Sn4Mn4YLa2 [Immm, no. 71]
functional: HSE
remark: not the ground state
cell volume per atom: 24.8 Å³ per atom

Y4NO3 [Pm-3m]
functional: SevenNet-l3i5 (machine-learned potential)
cell volume per atom: 14.3 Å³ per atom

akimotoite (MgSiO3) [R-3], -4.5% uniaxial strain along [1-100]
functional: rigid-ion Morse (force field)
cell volume per atom: 9.1 Å³ per atom
experiment: unstrained MgSiO3 (R-3): volume 8.75 Å³/atom (diffraction)

BiS2 [C2/m, no. 12]
functional: MACE-MPA-0+D3(BJ) (machine-learned potential)
cell volume per atom: 25.8 Å³ per atom

Pb6SSe4Te [P3m1]
functional: PET-OMat-S (machine-learned potential)
cell volume per atom: 30.4 Å³ per atom

SnKCs2OF5 [I4mm, no. 107]
functional: HSE
cell volume per atom: 20.2 Å³ per atom

BaAl2ZrO6 [P21/c], at 5 GPa
functional: GGA-PBEsol
cell volume per atom: 13.1 Å³ per atom

Ne [Im-3m, no. 229]
functional: r²SCAN+D3(BJ)
remark: doubtful: two programs disagree under rVV10
cell volume per atom: 17.7 Å³ per atom